| compound | space group | system | measured | theory | remark | result |
|---|---|---|---|---|---|---|
| ZrIn₃ intermetallic | I4/mmm | - | a = 4.238, c = 9.786 Å | DFT (r2SCAN) | - | lattice constant a 4.255 Å; lattice constant c 9.886 Å; density 8.084 g/cm³; mean distance to the nearest neighbour 3.009 Å; shortest distance between two atoms 3.009 Å |
| lithium iron tungsten oxide LiFeW₂O₈ | C2/c | Fe-site Ni, 1-in-4 replacement | - | DD-PBE0 | not the ground state; doubtful | computed widest gap near the Fermi level 1.787 eV |
| Cd4HgS3Te2 | Cm | - | - | DFT (PBEsol) | - | volume 28.2 Å³/atom |
| WIr₂Ga intermetallic | - | thin film exposing the (110) face, approximately 10 Å thick, with Sn on the outermost Ga sites | - | vdW-DF2 | - | computed band gap 0.00 eV |